[r2SCAN+D4] In3P2As in I-4m2: heat of formation = -0.37 eV atom⁻¹
[PBE] In4NSb3 in P3m1 (remark: doubtful: it includes the strain energy of another functional's geometry): heat of formation = 0.20 eV atom⁻¹
[vdW-DF-cx] PtO2 in Fm-3m: heat of formation = -0.37 eV atom⁻¹ [experimental value: PtO2 (phase not stated): formation enthalpy = -134 kJ/mol (298 K)]
[vdW-DF-cx] Ta2Mo3C5 in P-6m2 (remark: doubtful: it includes the strain energy of another functional's geometry): heat of formation = -0.30 eV atom⁻¹
[PBEsol] Li2AuSn in F-43m: heat of formation = -0.56 eV atom⁻¹
[PBE] GeZr3O8 in I4/mmm: heat of formation = -2.68 eV atom⁻¹
[MACE-MPA-0 (machine-learned potential)] CaOsS3 in I4/mcm: heat of formation = -0.71 eV atom⁻¹
[rVV10] Hf2Si4C5 in R-3m: heat of formation = -0.17 eV atom⁻¹
[PBE] ZnSO4 in F-43m: heat of formation = -1.24 eV atom⁻¹ [experimental value: ZnSO4 (zinkosite, Pnma): formation enthalpy = -982.82 kJ/mol, or -1.6977 eV/atom (298.15 K)]
[LDA] PbAs2S2Te2 in R3m: heat of formation = -0.09 eV atom⁻¹
[SevenNet-l3i5 (machine-learned potential)] EuSiCO in P3m1: heat of formation = -0.28 eV atom⁻¹
[LDA] IrNiGe in P63/mmc: heat of formation = -0.11 eV atom⁻¹
[MACE-MPA-0 (machine-learned potential)] LaRh2Ge2 in I4/mmm: heat of formation = -0.92 eV atom⁻¹
[PBEsol] AgZn in R-3m: heat of formation = -0.04 eV atom⁻¹ [experimental value: AgZn (Pm-3m): formation enthalpy = -13 kJ/mol]
[PBE] FeZnSb4 in P21/c: heat of formation = 0.20 eV atom⁻¹
[optB88-vdW] MoReS3Se in Pmm2 (remark: doubtful: it includes the strain energy of another functional's geometry): heat of formation = -0.77 eV atom⁻¹